{"compound": "B2NP", "space_group": "Pmc21", "method": "r²SCAN", "average volume per atom [A^3/atom]": 9}
{"compound": "indium(III) phosphide", "measured": "volume 25.03 Å³/atom (diffraction)", "method": "MACE-MPA-0 (machine-learned potential)", "average volume per atom [A^3/atom]": 27}